LDA predicts that Ge3N4 in P31c has a calculated band gap of 2.22 eV. r²SCAN gives orthorhombic YCrO3 (remark: not the ground state) a net magnetic moment of 0.60 μB/atom. SCAN gives SnCSi2O8 in C2 (biaxial ε∥ = -2.25%, (001) plane) a mean electron effective mass of 0.65 m_e. LDA predicts that D03 Fe3Si has a density of states within about 0.2 eV of the Fermi level of 0.688 states/eV per atom, a mean Fermi velocity of 2.922 10⁵ m/s, a spin polarisation near the Fermi level of -24.66 % and a largest spin moment on one atom of 2.632 μB. As measured, it has an ordered moment of 2.23 μB (DO3, for Fe, D site, 8 nearest Fe neighbours, neutron diffraction). HSE03 gives La3Ge2N3O4 in Immm a calculated smallest direct gap of 1.632 eV. PBEsol predicts that Na4TiP2O9 in Cmme (-1% uniaxial deformation along [001]) has a lattice constant a of 7.031 Å, a lattice constant b of 15.60 Å, a lattice constant c of 7.531 Å, a density of 2.781 g/cm³, a mean distance to the nearest neighbour of 1.775 Å and a shortest distance from P to its first shell of neighbours of 1.522 Å. r²SCAN gives CoAgCuPd in P3m1 (+2.4% biaxial strain in the (0001) plane) a net magnetic moment of 0.54 μB/atom. PET-MAD-S 1.6 (machine-learned potential) predicts that ordered BiTe0.25Se0.75 in R-3m (biaxial ε∥ = +2%, (0001) plane) has a volume of 29.4 Å³/atom. PBE0@PBE predicts that rock-salt ZnO in Fm-3m (+2% biaxial strain in the (111) plane, other dimensions held) has a calculated band gap of 2.92 eV. Experimentally, unstrained ZnO (phase not stated) has a band gap of 3.37 eV (direct, bulk, approximate). PBEsol gives Si3GeN4SeO in P1 (-0.75% biaxial strain in the (100) plane) (remark: doubtful) a hole mass (harmonic mean over directions) of 1.440 m_e. PBEsol predicts that Pb2TiSnO6 in P4/mmm has a formation energy of -1.89 eV/atom. PBE+D3(BJ) predicts that ZnS in P63/mmc (initially NiAs-type) has a volume of 16.2 Å³/atom. When ZnS (8-layer polytype, P63mc) is measured, the volume is 19.71 Å³/atom (diffraction). PBEsol predicts that FeCoNi in I4mm (under an applied pressure of 8 GPa) has a calculated band gap of 0.00 eV. r²SCAN gives cotunnite (PbCl2) in Pnma a lattice constant a of 7.659 Å, a lattice constant b of 4.549 Å, a lattice constant c of 9.163 Å, a density of 5.786 g/cm³, a mean distance to the nearest neighbour of 2.857 Å and a shortest distance from Pb to its first shell of neighbours of 2.835 Å. Experiment gives it a = 7.608, b = 4.525, c = 9.03 Å (on the paper's own axes) and a density of 5.8 g/cm³ (cotunnite). r²SCAN predicts that cubic BAs in F-43m (remark: without LO-TO splitting) has a highest zone-center phonon frequency of 697 cm-1. Measurements on it find a highest zone-centre phonon of 697.7 cm⁻¹ (zinc blende, single crystal, Raman spectroscopy). r2SCAN+D3(BJ) gives TaW2MoS8 in Pmm2 (under +6.75% shear between [100] and [001]) a mean distance to the nearest neighbour of 2.391 Å, a shortest distance from Ta to its first shell of neighbours of 2.408 Å and a longest distance from Ta to its first shell of neighbours of 2.458 Å.